Simulation summary

We ran r2SCAN+rVV10 on Mg₃NF₃ (space group Pm-3m) and found that its atomic volume is 10.5 Å3/atom. Experimentally, it has a volume of 10.71 Å³/atom (diffraction). We ran r2SCAN+rVV10 on Cu₂Ta₃HS₆ (space group P6₃/mcm) and found that its atomic volume is 15.3 Å3/atom.